crystal; symmetry; case; functional; remark; result; lab value
wurtzite zinc(II) sulfide; -; -; PBEsol; -; calculated energy band gap 2.2 eV; band gap = 3.91 eV (2H, 2 K, gap at Gamma)
MoNb; Pm-3m; -; PBE; doubtful; average band velocity magnitude at EF 8.307 10⁵ m/s; -
NbHf2C2N; I4mm; -; PET-OMAD-S (machine-learned potential); -; "Hill shear modulus 164.3 GPa; isotropic Young's modulus in the Voigt–Reuss–Hill (VRH) scheme 404.6 GPa; elastic stiffness constant C11 476.1 GPa; elastic stiffness constant C12 197.4 GPa; elastic stiffness constant C13 94.92 GPa; elastic stiffness constant C33 530.1 GPa"; -
cadmium cyanamide; R-3m; under an applied pressure of 5 GPa; PET-MAD-S 1.6 (machine-learned potential); -; V/N 13 Å³/atom; CdCN2 (R-3m) at ambient pressure: volume = 13.10 Å³/atom (diffraction)
cubic potassium antimonide; -; -; PET-OMAD-S (machine-learned potential); -; V/N 37 Å³/atom; volume = 38.29 Å³/atom (diffraction)
TiW4; R-3m; -; PET-OMAD-S (machine-learned potential); -; ΔEf -0.1 eV/atom; -
HfPtSi; F-43m; +1.2% biaxial strain in the (001) plane; PET-OMat-S (machine-learned potential); -; "total energy per atom referenced to zero strain 4.412 meV atom⁻¹; direction-averaged in-plane stress σip (positive for tension) 3.034 GPa"; -
boron subphosphide; R-3m; +1.2% (0001) biaxial strain; r2SCAN; doubtful; directionally averaged hole effective mass (harmonic mean) 0.560 m_e; -
rock salt calcium selenide; -; uniaxial [001] strain of +1.5%; MACE-MPA-0+D3(BJ) (machine-learned potential); -; V/N 26 Å³/atom; -
B3N2P; I-4m2; -; PBEsol; doubtful; directionally averaged hole effective mass (harmonic mean) 0.271 m_e; -
Mo2Nb; P-3m1; -; PET-MAD-S 1.6 (machine-learned potential); without LO-TO splitting; highest optical phonon frequency at Γ 194 1/cm; -
B2AsSb; R3m; uniaxial [0001] strain of +3%; PBE+D3; -; calculated energy band gap 0.6 eV; -